First-principles data

Formula	Symmetry	Functional	Formation energy from the elements [eV per atom]	experimental value
H2O2Pd	C2	DFT-r2SCAN	-0.81	H2O2Pd (phase not stated): formation enthalpy -94.4 kcal/mol (298 K, precipitated)
AgAlCl4	P-42c	DFT-HSE06	-1.36	-
LiRhPb6	R-3	DFT-r2SCAN	-0.07	-
Cl2ORu	Immm	r2SCAN+rVV10	-0.99	-
Cs2TlNiO4	Aem2	r2SCAN+U	-1.14	-
GePtTe3	R3m	r2SCAN+rVV10	-0.27	-
BaS	F-43m	r2SCAN+rVV10	-2.11	BaS (Fm-3m): formation enthalpy -460 kJ/mol (298 K, tabulated standard enthalpy)
normal spinel Al2MgO4	-	DFT-r2SCAN	-3.25	formation enthalpy -548.76 kcal/mol (298 K)
Ba2HfO6Tc	P4/mmm	DFT-r2SCAN	-3.03	-
AcAuZn	P63/mmc	DFT-PBE	-0.66	-
Ag2BiF6Na	P21/c	DFT-r2SCAN	-2.07	-
NiAs-type TeV	-	DFT-PBE	-0.25	-
B2KRh3	P6/mmm	DFT-r2SCAN	-0.31	-
As4ScZr	Pmn21	DFT-r2SCAN	-0.94	-
CoKLaO4	P4/nmm	r2SCAN+U	-2.15	-
PtRa	P63/mmc	DFT-r2SCAN	-0.76	-
LaAg2	P6/mmm	DFT-r2SCAN	-0.29	-
Mn2Np	Fd-3m	DFT-r2SCAN	-0.02	-
Cl2F2Ge	P-43m	r2SCAN+D4	-1.80	-
ClLa5S4	I4/m	DFT-r2SCAN	-2.32	-
orthorhombic Ag2O4S	-	DFT-PBE	-0.83	formation enthalpy -715 kJ/mol (orthorhombic, 298 K)
MnNa2O2	Immm	DFT-r2SCAN	-1.70	-
H3PS	P-1	r2SCAN+D4	-0.08	-
Ba2MoO6Ta	Pmma	DFT-r2SCAN	-2.96	-
scheelite-type O4RbRe	-	r2SCAN+rVV10	-2.06	formation enthalpy -1108 kJ/mol
V15Bi	Pm-3m	DFT-PBEsol	0.05	-
Al2ILa2	P63/mmc	DFT-PBE	-0.80	-
CoPRu	Pnma	DFT-r2SCAN	-0.35	-
CaF6NaSc	P3	DFT-r2SCAN	-3.96	-
InPaRh2	I4/mmm	DFT-r2SCAN	-0.67	-
Ra2ZnBi2	Ibam	r2SCAN+rVV10	-0.84	-
EuSbO4	P2/c	DFT-r2SCAN	-2.28	-